Simulation summary

With PET-OMat-S (machine-learned potential), we obtain for Al8Cd2PtNi (space group #10) a formation energy of -0.2 eV per atom.
With PBE, we obtain for a freestanding sheet of BP a computed width of the largest electronic gap close to E_F of 0.898 eV and a computed occupied-unoccupied gap of 0.898 eV.
Calculations on a neutral nitrogen monovacancy (next to 3 Hf and 3 Ti) in HfTiCN (space group #160) (32-atom supercell, elemental reference states) with PBEsol yield an E_form of 3.2 eV.
Calculations on a (100)-oriented ordered PbS0.5Se0.5 surface (space group #31) (6.4-Å-thick slab) with HSEsol yield a computed lowest direct bandgap of 1.439 eV. Experimentally, bulk PbS0.5Se0.5 (alloy, Fm-3m) has a band gap of 0.33 eV (300 K).